At the MACE-MPA-0 (machine-learned potential) level, a Br-for-S substitution (Br_S) in wurtzite cadmium sulfide (biaxial ε∥ = +0.75% on (0001), doping level 1/18) shows an energy of substitution of 0.0 eV.
At the rigid-ion Morse (force field) level, wurtzite MgO in P63mc shows a volume of 12 Å3/atom. In experiments on MgO (Fm-3m), the volume is 9.34 Å³/atom (diffraction).
At the PW91 level, a (001) film of Co (about 12 Å thick, with Ni for the outermost Co) shows a D(E) averaged from about 0.2 eV below to about 0.2 eV above EF of 1.313 states/eV per atom, a degree of spin polarisation around EF of -75.64 % and a maximum local spin moment of 1.673 μB.
At the Tersoff (force field) level, the rhombohedral CSi3(11-20) surface in R3m, rhombohedral (8.5 Å thick layer) shows a γ_surf of 0.9 J/m2.